cadmium silicon phosphide (CdSiP2) (I-42d), +1.5% axial strain in the [100] direction by r2SCAN+D3(BJ) => E_strained − E_unstrained 1.225 meV atom⁻¹, longitudinal stress in uniaxial tension (+) or compression (−) 1.266 GPa
Zr3Pt (Pm-3n) by r²SCAN => mass density 9.659 g/cc, mean nearest-neighbour distance 2.801 Å, a-axis lattice constant 5.442 Å, mean distance between the zirconium site and the 14 closest atoms 3.162 Å
CsAuMgTe2 (Cmme) by GGA-PBEsol => electron band mass 0.35 m_e
cubic calcium fluoride by HISS => theoretical direct band gap 10.89 eV; vs measured: smallest direct gap = 12.1 eV (far-UV reflectance)
BeZnB (F-43m) by vdW-DF2 => Debye characteristic temperature from elastic data 592.8 K
In3Ga3AlP7 (R3m) by HSE12 => theoretical direct band gap 2.081 eV
IrAgCu3 (Cm), +1.2% biaxial strain in the (001) plane by r²SCAN => electronic density of states near the Fermi level (within about 0.2 eV) 0.524 states/eV per atom, E_strained − E_unstrained 4.311 meV atom⁻¹, mean in-plane stress σ∥ (positive = tensile) 4.104 GPa
WNi2Cu (P4/mmm) by LDA => cell volume per atom 11.6 Å3/atom